Compound & Symmetry & System & Method & Remark & Result & expt. \\
\hline
palladium(II) diphosphate (Pd$_{2}$P$_{2}$O$_{7}$) & C2/c & - & the study of doping limits (r²SCAN, against HSE06's band edges) & - & E$_{CBM}$ − E$_{pin}$ for n-type doping 0.067 eV; p-type Fermi-level pinning energy above the valence-band maximum 0.12 eV & - \\
Co$_{3}$Al(210) surface & Fm$\bar{3}$m & - & r²SCAN & - & surface energy γ 2.47 J/m² & - \\
CoGa$_{3}$ & P4$_{2}$/mnm & - & r²SCAN & - & atomic volume 15.3 Å^3/atom & volume 15.60 Å³/atom (diffraction) \\
Pt3Al & Pm-3m & (211) surface & r²SCAN & - & surface energy γ 2.02 J/m² & - \\
simple cubic barium bismuth oxide(221) surface & - & - & r²SCAN & perhaps lowered by a distortion & surface energy γ 0.61 J/m² & - \\
Nb$_{3}$B$_{4}$ & Immm & - & r²SCAN & - & modulus of rigidity 213 GPa; Young's modulus (Y) 512 GPa & - \\
Zr$_{4}$Cu$_{2}$In$_{5}$(20$\bar{1}$) surface & C2/m & - & r²SCAN & - & surface energy γ 1.23 J/m² & - \\
LaRh$_{3}$Cu$_{2}$ & P6/mmm & - & r²SCAN+rVV10 & the magnetic order is undecided & total magnetic moment per atom 0.00 μB/atom & - \\
L12 Pd$_{3}$Sn(211) surface & Pm$\bar{3}$m & - & r²SCAN & on (211), nearest to Pd & activation barrier E$_{a}$ for dissociative adsorption of H$_{2}$O(g) calculated with the r2SCAN functional 0.59 eV; r2SCAN activation energy for dissociation of adsorbed H$_{2}$O 1.06 eV; r2SCAN TS energy for H$_{2}$O dissociation relative to the gas-phase molecule and clean surface 0.59 eV; adsorption energy ΔE$_{ads}$ of H$_{2}$O dissociated into neighboring fragments, calculated with r2SCAN -0.52 eV & - \\
Bi$_{3}$TeSe$_{3}$ & P2$_{1}$/m & - & r²SCAN+rVV10 & - & total magnetic moment per atom 0.00 μB/atom & - \\
In$_{31}$IrTe$_{16}$Se$_{32}$ & Cm & - & r²SCAN+rVV10 & - & bulk elastic modulus 19 GPa & - \\
Ba$_{2}$ZnSi$_{2}$O$_{7}$ & C2/c & - & G0W0@r²SCAN & - & theoretical E$_{g}$^QP (G₀W₀) 7.11 eV & - \\